First-principles data

Ti2CO2 (I4/mmm) by r²SCAN+rVV10 (remark: without LO-TO splitting) => highest optical phonon frequency at Γ 750 cm⁻¹
C2Si (P3m1), (0001) plane strained biaxially by -3.6%, remaining dimensions unchanged by Tersoff (force field) (remark: without LO-TO splitting) => highest optical phonon frequency at Γ 1505 cm⁻¹
Ag2AuNi3 (P-3m1) by MACE-MPA-0 (machine-learned potential) (remark: without LO-TO splitting) => highest optical phonon frequency at Γ 186 cm⁻¹
TiSiCSn (P3m1) by PET-OMat-S (machine-learned potential) (remark: without LO-TO splitting) => highest optical phonon frequency at Γ 820 cm⁻¹
Pt6PbSb (P4/mmm) by MACE-MPA-0 (machine-learned potential) (remark: without LO-TO splitting) => highest optical phonon frequency at Γ 141 cm⁻¹
inverse perovskite InTi3N by vdW-DF-cx (remark: without LO-TO splitting) => highest optical phonon frequency at Γ 592 cm⁻¹
alpha-SrSi2, biaxial ε∥ = +2.25%, (001) plane by PBEsol (remark: without LO-TO splitting) => highest optical phonon frequency at Γ 414 cm⁻¹
cubic AlBiO3, under an applied pressure of 6 GPa by PBEsol (remark: without LO-TO splitting) => highest optical phonon frequency at Γ 744 cm⁻¹
Bi2SnZn (R3m) by PET-MAD-S 1.6 (machine-learned potential) (remark: without LO-TO splitting) => highest optical phonon frequency at Γ 178 cm⁻¹
HgCd3Se4 (P-43m) by PET-MAD-S 1.6 (machine-learned potential) (remark: without LO-TO splitting) => highest optical phonon frequency at Γ 176 cm⁻¹
PbSiGe2 (Pmm2) by MACE-MPA-0 (machine-learned potential) (remark: without LO-TO splitting) => highest optical phonon frequency at Γ 294 cm⁻¹
SiSe2 (P6222) by PET-OMAD-S+D3(BJ) (machine-learned potential) (remark: without LO-TO splitting) => highest optical phonon frequency at Γ 495 cm⁻¹; vs expt.: SiSe2 (bulk chain structure of edge-sharing tetrahedra, Ibam): highest zone-centre phonon = 515 cm⁻¹ (Raman)